B1 PbS; vdW-DF-cx; volume 26 Å³/atom [expt.: volume 26.06 Å³/atom (250 K, diffraction)]
hexagonal-diamond Ge, (0001) biaxial strain, ε = +1.5%; DFT-r2SCAN; volume 23 Å³/atom [expt.: unstrained Ge (Fd-3m): volume 22.63 Å³/atom (diffraction)]
HfSiC2 [P63mc], at 10 GPa; PET-OMAD-S (machine-learned potential); volume 12 Å³/atom
GaAlO3 [R32], R32 order with 12% unlike pairs; DFT-PBEsol; volume 9 Å³/atom